Computed values

compound & symmetry & system & method & remark & result & measured \\
\hline
Ga2AlAs3 & P3m1 & - & DFT-PBE & - & volume 23.7 A^3/atom & - \\
BN (boron nitride) & - & two-dimensional crystal & DFT-PBEsol & - & valence band maximum below the vacuum level 5.90 eV & - \\
As3Ga3N4Sb2 & P3m1, no. 156 & under 3 GPa & r2SCAN+rVV10 & doubtful & shortest Sb–neighbor distance in the first coordination shell 2.721 Å & - \\
AlGa2N3 & P3m1, no. 156 & P3m1-type order, 33% pairs of dissimilar atoms & SCAN & doubtful: it includes the strain energy of another functional's geometry & enthalpy of formation -0.91 eV per atom & - \\
inverse spinel magnesium gallate & Imma, no. 74 & - & DFT (r2SCAN) & - & average electron effective mass 0.28 m_0 & - \\
CuNb2Ru & P4mm, no. 99 & - & DFT-PBE & - & DOS within ~0.2 eV of EF 0.665 states/eV per atom; average vF 3.480 10⁵ m/s & - \\
Ag2CSr2Te & P-6m2, no. 187 & - & DFT-PBEsol & - & volume 23.9 A^3/atom & - \\
AlInN2 & P3m1, no. 156 & +2.25% uniaxial deformation along [1-100] & PET-OMat-S (machine-learned potential) & - & ΔE vs. the undeformed cell 4.388 meV per atom; uniaxial stress (+ tensile, − compressive) 4.715 GPa & - \\
Al2N3Sc & P3m1, no. 156 & +4.5% uniaxial deformation along [1-100] & DFT-PBEsol & - & lowest zone-center optical phonon frequency (negative if imaginary) 88.10 cm^-1; ⟨ε∞⟩ 5.581; mean long-wavelength refractive index 2.362 & - \\
InB2N3 & P63/mmc & - & rev-vdW-DF2 & - & volume 13.1 A^3/atom & - \\
alpha-tin monoxide & P4/nmm, no. 129 & - & PBE+D3(BJ) & - & DOS within ~0.2 eV of EF 0.033 states/eV per atom & - \\
MnRhNiSn & F-43m & at 20 GPa & DFT (r2SCAN) & - & DOS within ~0.2 eV of EF 0.629 states/eV per atom; average vF 4.715 10⁵ m/s; spin polarization near the Fermi level -39.67 %; largest local magnetic moment (spin contribution) 3.774 μ_B & - \\
ZrTiGe2 & P-6m2 & started as P-6m2 & DFT (r2SCAN) & - & DOS within ~0.2 eV of EF 0.210 states/eV per atom; average vF 3.943 10⁵ m/s & - \\
Fe3Pd & C2/m, no. 12 & - & MACE-MPA-0 (machine-learned potential) & not the ground state & volume 13.2 A^3/atom & Fe3Pd (Pm-3m): volume = 13.91 Å³/atom (diffraction) \\
CGa4 & P-43m, no. 215 & - & DFT-PBE & - & enthalpy of formation 0.50 eV per atom & - \\
MgTiO3 (magnesium titanate) & R3m, no. 160 & - & PBE0 & - & calculated minimum vertical band gap 5.456 eV & MgTiO3 (geikielite, R-3): band gap = 3.7 eV \\